Computed values

1. K4CdPu3O12 [Im-3m]: r2SCAN meta-GGA E_above_hull 9 meV per atom, E_coh per atom 4.85 eV/atom, mass density 6.52 g/cm³, formation energy E_f calculated with spin–orbit coupling (SOC) -2.505 eV/atom
2. FeRh (iron rhodium) [R-3m]: r2SCAN meta-GGA magnetization M 0.0 μB/atom; vs expt.: FeRh (CsCl-type, Pm-3m): saturation moment per atom 1.85 μB (polycrystal, 52.0 at.% Rh; high-temperature ferromagnetic phase, extrapolated to 0 K, magnetization)
3. ThRuH3 [Cmcm]: r2SCAN meta-GGA density of states at the Fermi level with spin-orbit coupling 0.14 per eV per atom
4. Na3Sr3AlSb4 [P63mc]: r²SCAN+rVV10 average QTAIM charge of Na 0.81 e, average QTAIM charge of Sr 1.39 e, average QTAIM charge of Al 1.61 e, average QTAIM charge of Sb -2.05 e
5. C2H14F2Fe2N2O10S2 [P-1]: r²SCAN+U+rVV10 B/G ratio 2.11, longitudinal sound velocity 5.12 km s⁻¹, transverse wave speed cT 2.76 km s⁻¹, vm 3.08 km s⁻¹, Debye temperature 445 K, lower limit of lattice thermal conductivity 1.4 W/m-K
6. AgZnRuF6 [P-31c]: r2SCAN meta-GGA mh (∥ ab) 15 m₀
7. Ag2AuZn2 [Immm]: r2SCAN meta-GGA optical absorption per unit volume of a small spherical particle in water between 400 and 700 nm 18 μm²/μm³, optical absorption per unit volume of a small spherical particle in water between 700 and 1350 nm 2.5 μm²/μm³
8. LiTl2InF6 [Fm-3m]: r2SCAN meta-GGA thallium 6s occupation number per atom 1.8, DOS-weighted average of E − E_VBM over occupied Tl 6s states -1.73 eV, thallium 6p occupation number per atom 0.4, DOS-weighted average of E − E_VBM over occupied Tl 6p states -3.03 eV, indium 5s occupation number per atom 0.4, DOS-weighted average of E − E_VBM over occupied In 5s states -5.32 eV
9. Ca5Cu2Ir2O12 [P1]: r2SCAN meta-GGA stiffness coefficient c44 52.0 GPa, stiffness coefficient c55 34.1 GPa, stiffness coefficient c66 46.7 GPa, stiffness coefficient c14 4.3 GPa, stiffness coefficient c15 3.5 GPa, stiffness coefficient c16 6.6 GPa
10. CeY2N3 [P-3m1]: r2SCAN meta-GGA real part ε1 of the complex permittivity for 633 nm light 5.4, absorptive part ε2 of the complex permittivity for 633 nm light 3.9
11. C5H5Cl2CuNO [P2_1/c]: r²SCAN+rVV10 maximum local spin magnetic moment μ_spin within a sphere 0.57 Bohr magnetons, min E(other magnetic orders) − min E(altermagnetic orders) -38 meV per magnetic atom
12. Fe3Al2Si3 [P-1]: r2SCAN meta-GGA mean Bader basin volume V_Bader of Fe 15.1 Å3, mean Bader basin volume V_Bader of Al 5.6 Å3, mean Bader basin volume V_Bader of Si 13.1 Å3
13. Pd5PtAg6 [Immm]: r2SCAN meta-GGA mean Bader basin volume V_Bader of Pd 16.3 Å3, mean Bader basin volume V_Bader of Pt 18.5 Å3, mean Bader basin volume V_Bader of Ag 15.4 Å3
14. Ti4WC5 [R-3m]: r2SCAN meta-GGA real part ε1 of the complex permittivity for 633 nm light 6.6, absorptive part ε2 of the complex permittivity for 633 nm light 12
15. K6EuBr8 [Fm-3m]: HSE06 hybrid DFT calculated bandgap energy 3.2 eV
16. MgRuP [P-62m]: r2SCAN meta-GGA DOS at EF 0.28 per eV per atom
17. ThGeO4 [I41/a]: r²SCAN + spin-orbit coupling valence-band spin-splitting energy 0.00 meV, k-linear spin-splitting coefficient of the valence band 0.00 eV Å, spin splitting ΔCB 0.00 meV, spin-splitting strength α in the conduction band 0.00 eV Å
18. CaSc5Ag6 [Immm]: r2SCAN meta-GGA reflectance at 450 nm 38 %, reflectance at 550 nm 38 %, reflectance at 633 nm 47 %, reflectance at 650 nm 49 %
19. HfZrPd [P4/mmm]: r2SCAN meta-GGA plasma energy 4.39 eV, rms band velocity at the Fermi level 5.03 ×10⁵ m/s, ρ·λ 13.4 ×10⁻¹⁶ Ω m², plasma frequency along the direction where it is lowest 3.81 eV, maximum plasma frequency 4.66 eV, ρλ product along the best axis 12.1 ×10⁻¹⁶ Ω m²
20. UWO5 [P222_1]: r²SCAN+U effective density of states in the valence band at 300 K 2.2e+20 cm^-3, energy separation to the next valence band of the same spin 0.17 eV, depth of the opposite-spin valence-band top below the VBM 0.26 eV
21. LiZn2V3O8 [C2/c]: r²SCAN+U electron effective mass for density of states calculations 4.2 m₀, electron effective density of states (Nc) at 300 K 2.1e+20 cm^-3, separation between the lowest conduction band and the next one of the same spin 0.06 eV, mh 5.3 m₀, valence band DOS mass 6.4 m₀, effective density of states in the valence band at 300 K 4.1e+20 cm^-3
22. PbAcTaO6 [P-31c]: r²SCAN shifted to the HSE06 gap ordinary refractive index at 589 nm 2.19, real part of the refractive index for E ∥ c at 589 nm 2.02
23. Sr2B2O5 (distrontium diborate) [Immm]: HSE06 hybrid DFT calculated bandgap energy 4.8 eV
24. BaTeO3 [P21]: r2SCAN meta-GGA calculated smallest direct band-gap energy Eg,dir 4.26 eV, calculated SOC-corrected band gap 4.13 eV; vs expt.: BaTeO3 (P21/m): smallest direct gap 3.8 eV (powder, diffuse reflectance), band gap 3.7 eV (powder, diffuse reflectance)